DFT results

According to PET-OMat-S (machine-learned potential), ordered AlTe0.5S0.5 (space group No. 166) (remark: without LO-TO splitting) has a top zone-centre optical mode of 265 cm^-1.
According to PET-MAD-S 1.6+D3(BJ) (machine-learned potential), B8N6PAs (space group No. 25) (remark: without LO-TO splitting) has a top zone-centre optical mode of 1605 cm^-1.
According to SevenNet-l3i5 (machine-learned potential), In5GaN6 (indium gallium nitride) (space group No. 8) (remark: without LO-TO splitting) has a top zone-centre optical mode of 576 cm^-1.
According to PET-OMat-S+D3(BJ) (machine-learned potential), a sheet of GaS (remark: without LO-TO splitting) has a top zone-centre optical mode of 354 cm^-1.
According to GFN1-xTB (tight binding), PtS (space group P42/mmc) (-1.5% biaxial strain in the (100) plane) (remark: without LO-TO splitting) has a top zone-centre optical mode of 383 cm^-1.
According to GFN1-xTB (tight binding), fully lithiated graphite (LiC6) (-1.5% biaxial strain in the (0001) plane) (remark: without LO-TO splitting) has a top zone-centre optical mode of 1506 cm^-1. When unstrained LiC6 (P6/mmm) is measured, the highest zone-centre phonon is 1595 cm⁻¹ (Raman).
At the r2SCAN level, alpha-PbF2 (remark: without LO-TO splitting) shows a top zone-centre optical mode of 356 cm^-1. Experiment gives PbF2 (Fm-3m) a highest zone-centre phonon of 257 cm⁻¹ (300 K, Raman scattering).
According to PET-OMat-S (machine-learned potential), intermetallic PtAuSn2 (space group No. 164) (remark: without LO-TO splitting) has a top zone-centre optical mode of 171 cm^-1.
According to PET-MAD-S 1.6 (machine-learned potential), a 2D sheet of TiS2 (titanium sulfide) (remark: without LO-TO splitting) has a top zone-centre optical mode of 402 cm^-1.
According to MACE-MPA-0 (machine-learned potential), Cs2FeCdSi6N6 (space group No. 225) (remark: without LO-TO splitting) has a top zone-centre optical mode of 1129 cm^-1.
According to SevenNet-l3i5 (machine-learned potential), ZrNbN2 (zirconium niobium nitride) (space group No. 123) (-3.6% biaxial strain in the (110) plane, other dimensions held) (remark: without LO-TO splitting) has a top zone-centre optical mode of 587 cm^-1.
According to r2SCAN, In3SbP2 (space group No. 119) (-1.5% biaxial strain in the (110) plane, other dimensions held) (remark: without LO-TO splitting) has a top zone-centre optical mode of 313 cm^-1. In experiments on In3SbP2 (alloy, F-43m), the highest zone-centre phonon is 295 cm⁻¹ (film, room-temperature Raman scattering).
According to MACE-MPA-0+D3(BJ) (machine-learned potential), ordered In0.5Ga0.5P (space group No. 156) (remark: without LO-TO splitting) has a top zone-centre optical mode of 351 cm^-1. As measured, In0.5Ga0.5P (alloy, F-43m) has a highest zone-centre phonon of 372 cm⁻¹ (infrared transmission).
At the GFN1-xTB (tight binding) level, GeSi5 (space group No. 156) (+2.25% biaxial strain in the (0001) plane) (remark: without LO-TO splitting) shows a top zone-centre optical mode of 418 cm^-1.
At the PET-MAD-S 1.6 (machine-learned potential) level, B1 NbC (remark: without LO-TO splitting) shows a top zone-centre optical mode of 412 cm^-1. In the lab, NbC (Fm-3m) shows a zone-centre TO phonon of 17 THz (zone-centre optical mode, TO and LO not distinguished).
According to LDA, ordered In0.5Ga0.5N (space group No. 156) (+1.5% biaxial strain in the (0001) plane) (remark: without LO-TO splitting) has a top zone-centre optical mode of 651 cm^-1.
According to GFN1-xTB (tight binding), LiInC12 (lithium indium carbide) (space group No. 191) (remark: without LO-TO splitting) has a top zone-centre optical mode of 1420 cm^-1.
According to MACE-MPA-0 (machine-learned potential), KNbO3 (space group Pm-3m) (+1% biaxial strain in the (001) plane) (remark: without LO-TO splitting) has a top zone-centre optical mode of 446 cm^-1. Experiment gives unstrained KNbO3 (cubic, Pm-3m) a highest zone-centre phonon of 826 cm⁻¹ (710 K, LO3 mode, IR reflectance).
At the PET-MAD-S 1.6 (machine-learned potential) level, intermetallic MoCu5 (space group No. 182) (remark: without LO-TO splitting) shows a top zone-centre optical mode of 242 cm^-1.
At the PBEsol level, 4H-SiC (space group No. 186) (-1% uniaxial strain along [11-20]) (remark: without LO-TO splitting) shows a top zone-centre optical mode of 912 cm^-1. In the lab, unstrained SiC (3-layer polytype, F-43m) shows a highest zone-centre phonon of 795 cm⁻¹ (Raman).
At the PBEsol level, Ba2ZnTeO6 (space group No. 225) (+2% biaxial strain in the (001) plane) (remark: without LO-TO splitting) shows a top zone-centre optical mode of 672 cm^-1.
At the PW91 level, Ag2InGaSe4 (space group Ama2) (remark: without LO-TO splitting) shows a top zone-centre optical mode of 239 cm^-1.
According to SevenNet-l3i5 (machine-learned potential), Pb2BiTaO6 (space group I4/m) (remark: without LO-TO splitting) has a top zone-centre optical mode of 727 cm^-1.
At the PBEsol level, HfSnO4 (hafnium tin oxide) (space group No. 65) (+1% biaxial strain in the (001) plane) (remark: without LO-TO splitting) shows a top zone-centre optical mode of 744 cm^-1.
According to PBEsol, AgAlAs2P2 (space group C2) (at 0.5 GPa) (remark: without LO-TO splitting) has a top zone-centre optical mode of 398 cm^-1.
According to PBE, CaPbTi2O6 (calcium lead titanium oxide) (space group No. 99) (at 5 GPa) (remark: without LO-TO splitting) has a top zone-centre optical mode of 823 cm^-1.
At the PET-OMat-S (machine-learned potential) level, ordered AlP0.6As0.4 (space group No. 8) (remark: without LO-TO splitting) shows a top zone-centre optical mode of 424 cm^-1.
According to PBEsol, Y6ScAlN8 (yttrium scandium aluminum nitride) (space group No. 12) (remark: without LO-TO splitting) has a top zone-centre optical mode of 599 cm^-1.
According to PET-MAD-S 1.6 (machine-learned potential), In3AuP4 (space group Pmmm) (remark: without LO-TO splitting) has a top zone-centre optical mode of 208 cm^-1.
According to PBEsol, wurtzite GaN (space group P63mc) (remark: without LO-TO splitting) has a top zone-centre optical mode of 676 cm^-1. Experiment gives it a highest zone-centre phonon of 692 cm⁻¹ (300 K, inelastic x-ray scattering).
According to PET-MAD-S 1.6 (machine-learned potential), Pb2MgSe2Te (space group No. 164) (+2.4% uniaxial strain along [0001], other dimensions held) (remark: without LO-TO splitting) has a top zone-centre optical mode of 215 cm^-1.
According to PET-MAD-S 1.6 (machine-learned potential), elpasolite Cs2NaBiF6 (space group No. 225) (remark: without LO-TO splitting) has a top zone-centre optical mode of 441 cm^-1.